Simulation summary

With PBE+D3, we obtain for CdHgTe2 (space group P-4m2, #115) (at 4 GPa) a volume per atom of 32.0 Å³/atom. With DFT (PBEsol), we obtain for Sr2TiSnO6 (space group P4/mmm, #123) a volume per atom of 12.6 Å³/atom. With DFT (PBEsol), we obtain for a sheet of NbWS2Se2 (+1.5% biaxial strain in its plane) a DOS near EF (about ±0.2 eV) of 0.497 states/eV per atom. Calculations on InGa3B2As6 (space group P3m1) with DFT (PBEsol) yield a volume per atom of 20.4 Å³/atom. With DFT-LDA, we obtain for zinc silicon nitride (ZnSiN2) (space group P3m1, #156) (+1.2% biaxial strain in the (0001) plane) a volume per atom of 10.3 Å³/atom. With DFT (PBE), we obtain for L10 CoPt (spins ferromagnetic) a formation energy of -0.09 eV/atom. With MACE-MPA-0 (machine-learned potential), we obtain for rocksalt erbium monosulfide (remark: not the ground state) a volume per atom of 20.4 Å³/atom. In the lab, it shows a volume of 20.15 Å³/atom (diffraction). With PET-OMat-S+D3(BJ) (machine-learned potential), we obtain for Al2PAs (space group R3m, #160) a volume per atom of 21.5 Å³/atom. With HSE06 hybrid DFT, we obtain for Sc2GaAlO6 (space group P-6m2, #187) (+2.4% uniaxial strain along [11-20]) a calculated lowest direct bandgap of 5.145 eV. With DFT (PBEsol), we obtain for CrFeSeTe (space group P3m1, #156) a net magnetic moment μ of 1.00 μB per atom. Calculations on TaNbCN (space group P3m1) (-2.4% uniaxial strain along [0001]) with PET-OMat-S (machine-learned potential) yield a ΔE vs. the undeformed cell of 14.22 meV/atom and a σ_uniaxial (tensile > 0) of -17.29 GPa. Calculations on YLuO3 (space group R-3c, #167) with DFT (PBE) yield a formation energy of -3.36 eV/atom.